Q: What does r2SCAN+rVV10 give for cuprous bromide-IV (remark: without LO-TO splitting)?
A: The highest-frequency Γ mode without LO–TO splitting is 171 cm-1.
Experiment gives CuBr (F-43m) a highest zone-centre phonon of 135 cm⁻¹ (77 K, inelastic neutron scattering).

Task: estimate the DFT-PBEsol result for monoclinic barium bismuthate [C2/m].
Answer: volume per atom 16.4 Å³ per atom
Measurements on it find a volume of 16.35 Å³/atom (diffraction).

Task: estimate the SCAN result for VTiHf₂N₄ [Cmmm] (remark: doubtful).
Answer: net spin moment 0.19 Bohr magnetons per atom

Task: estimate the HSE06@PBE result for Zn₂Ca₃SrN₄ [Amm2] (+1.5% biaxial strain parallel to (001)).
Answer: calculated band gap 1.77 eV